{"formula": "Cr3Si-type Nb3Rh", "xc": "PET-OMAD-S (machine-learned potential)", "G_H [GPa]": 73.00, "aggregate Young's modulus Y (VRH) [GPa]": 193.3, "C11 [GPa]": 320.3, "C12 [GPa]": 114.1, "C44 [GPa]": 57.76, "Poisson's ratio (Voigt–Reuss–Hill average)": 0.324}
{"formula": "HfFe5", "sg": "F-43m", "case": "+2.4% uniaxial strain along [110]", "xc": "PET-OMat-S (machine-learned potential)", "strain energy [meV/atom]": 4.102, "σ_uniaxial (tensile > 0) [GPa]": 4.215}
{"formula": "Zr4TeS3", "sg": "Pmm2", "xc": "DFT (r2SCAN)", "mass per unit volume [g/cm³]": 6.256, "mean nearest-neighbour (NN) spacing [Å]": 2.648, "unit-cell edge length a [Å]": 3.535, "cell parameter along the b axis [Å]": 7.225, "cell parameter along the c axis [Å]": 6.118, "average nearest-neighbor distance around Te (CN = 6) [Å]": 2.875}
{"formula": "ScHgZnAl intermetallic", "sg": "F-43m", "xc": "RPA@r2SCAN", "heat of formation [eV atom⁻¹]": -0.20}
{"formula": "nickel antimonide Ni3Sb", "sg": "Pm-3m", "measured": "Ni3Sb (Pmmn): volume 13.02 Å³/atom (diffraction)", "xc": "PET-OMat-S (machine-learned potential)", "mean atomic volume [A^3/atom]": 12.9}
{"formula": "MgMnC2O6", "sg": "R-3", "case": "-1.5% biaxial strain in the (10-10) plane, other dimensions held", "xc": "DFT (PBEsol)", "lowest Γ-point phonon frequency excluding acoustic modes (imaginary reported as negative) [cm-1]": 169.3}
{"formula": "AlAsO4", "sg": "P21", "xc": "MGGAC", "remark": "doubtful", "direction-averaged hole mass m_h (harmonic mean) [m0]": 3.221}
{"formula": "Ga3InAsSb2P", "sg": "Pm", "xc": "DFT (LDA)", "remark": "without LO-TO splitting", "highest-frequency Γ mode without LO–TO splitting [cm-1]": 348}
{"formula": "MgAl2Se4", "sg": "Fd-3m", "xc": "AM05", "lowest Γ-point phonon frequency excluding acoustic modes (imaginary reported as negative) [cm-1]": 83.90}
{"formula": "calcium magnesium titanium oxide CaMgTi2O6", "sg": "R3", "xc": "DFT (PBEsol)", "ε_s": 19.3}
{"formula": "Ta2O3", "sg": "C2/c", "xc": "DFT (PBEsol)", "elastic-constant Debye temperature T_D [K]": 454.4}
{"formula": "rhenium diboride", "sg": "R-3m", "case": "(10-10) biaxial strain, ε_∥ = +1.6%, ε_⊥ = 0", "xc": "DFT (PBEsol)", "lowest Γ-point phonon frequency excluding acoustic modes (imaginary reported as negative) [cm-1]": 79.13}